{"formula": "Se1 Sn2 Te1", "case": "two-dimensional crystal, cell parameters taken from Ge2SeTe", "xc": "HSE12", "calculated band gap Eg [eV]": 0.00}
{"formula": "K2NiF4-type barium orthostannate", "case": "+4.5% [110]/[001] shear strain", "xc": "PBEsol", "total energy per atom referenced to zero strain [meV atom⁻¹]": 4.423, "shearing stress (τ) [GPa]": 1.947}
{"formula": "rhombohedral Hg1 Mg3 O7 Zn3", "sg": "R3m, no. 160", "xc": "WC", "remark": "doubtful: it includes the strain energy of another functional's geometry", "enthalpy of formation [eV per atom]": -1.82}
{"formula": "monoclinic Ag1 Au2 Pd3 Sn8", "sg": "Pm, no. 6", "xc": "PET-OMat-S (machine-learned potential)", "volume per atom [Å^3/atom]": 23.2}
{"formula": "cubic F6 Ti1 Y1", "sg": "Fm-3m, no. 225", "xc": "PBEsol", "volume per atom [Å^3/atom]": 17.5}
{"formula": "Y2Cu4As5", "sg": "I4/mmm", "xc": "PBEsol", "bulk modulus K [GPa]": 103}
{"formula": "SmSI", "sg": "R-3m", "xc": "rev-vdW-DF2", "magnetization M [μB per atom]": 1.67}
{"formula": "monoclinic At1 I7 Sn4", "sg": "Cm, no. 8", "case": "cell parameters taken from Pb4AtI7", "xc": "HSE12", "calculated band gap Eg [eV]": 2.52}
{"formula": "cubic As1 Ca1 Rh1", "sg": "P213, no. 198", "case": "at a pressure of 2 GPa", "xc": "r2SCAN", "volume per atom [Å^3/atom]": 21.0}
{"formula": "orthorhombic tin(II) sulfide (SnS)", "sg": "Amm2, no. 38", "xc": "HSE06", "calculated band gap Eg [eV]": 0.00, "experimental value": "SnS (Pnma): band gap 1.1 eV"}
{"formula": "monoclinic Al2 In1 N4 Y1", "sg": "C2/m, no. 12", "xc": "r2SCAN", "calculated Eg^dir [eV]": 2.442}
{"formula": "Ba2UCrO6", "sg": "Fm-3m", "xc": "PET-OMat-S (machine-learned potential)", "volume per atom [Å^3/atom]": 14.9}
{"formula": "monoclinic Li2 Pb1 S2 Se2 Sn1", "sg": "P2, no. 3", "case": "P2 chemical order, 44% hetero-pairs", "xc": "r2SCAN", "enthalpy of formation [eV per atom]": -0.92}
{"formula": "tetragonal Fe1 Pt9 W2", "sg": "P4/mmm, no. 123", "xc": "r2SCAN", "magnetization M [μB per atom]": 0.17}
{"formula": "trigonal Ga2 Mg1 Sr1 Zn2", "sg": "P-3m1, no. 164", "xc": "LDA", "density of states within about 0.2 eV of the Fermi energy [states/eV per atom]": 0.394}
{"formula": "Cr2NiZn", "sg": "P4/mmm", "xc": "r2SCAN", "bulk modulus K [GPa]": 122}
{"formula": "UAuSb2", "sg": "P4/nmm", "case": "+3% biaxial strain in the (001) plane, other dimensions held", "xc": "HSE06", "magnetization M [μB per atom]": 0.00, "experimental value": "unstrained UAuSb2 (P4/nmm): saturation moment per atom 0.2 μB (1.9 K, spontaneous magnetization)"}
{"formula": "orthorhombic dichromium boride (Cr2B)", "sg": "Fddd, no. 70", "case": "ε_[100] = +4.5%, uniaxial", "xc": "r2SCAN", "volume per atom [Å^3/atom]": 9.5, "experimental value": "unstrained Cr2B (I4/mcm): volume 9.67 Å³/atom (diffraction)"}
{"formula": "triclinic C12H12N2Te2", "sg": "P-1, no. 2", "xc": "HSE06+D3", "calculated band gap Eg [eV]": 2.26}
{"formula": "Ti2Fe2Rh2GaAl", "sg": "P-4m2", "xc": "PET-OMat-S (machine-learned potential)", "C44 [GPa]": 104.6, "Voigt-Reuss-Hill Poisson ratio ν_VRH": 0.264, "longitudinal sound speed in the polycrystalline material [km/s]": 6.427, "transverse acoustic velocity vT in polycrystalline form [km/s]": 3.641, "Debye temperature (elastic) [K]": 508.8}
{"formula": "monoclinic S3 Se3 Ta1 V2", "sg": "Cm, no. 8", "xc": "r2SCAN+D3(BJ)", "density of states within about 0.2 eV of the Fermi energy [states/eV per atom]": 0.185, "spin polarization around the Fermi energy [%]": -52.04, "largest on-site spin moment [μB]": 1.241}
{"formula": "cubic SrTiO3", "sg": "Pm-3m", "case": "-1.2% biaxial strain in the (111) plane", "xc": "GW (G0W0 from r2SCAN)", "calculated Eg^dir [eV]": 3.807, "experimental value": "unstrained SrTiO3 (cubic perovskite, Pm-3m): smallest direct gap 3.77 eV (single crystal, 300 K, spectroscopic ellipsometry)"}
{"formula": "CoRu7", "sg": "Fm-3m", "xc": "PBEsol", "lowest zone-center optical phonon frequency (negative if imaginary) [cm^-1]": 113.0}
{"formula": "trigonal Cs1 Mo1 O6 S1", "sg": "P312, no. 149", "xc": "r2SCAN", "volume per atom [Å^3/atom]": 15.8}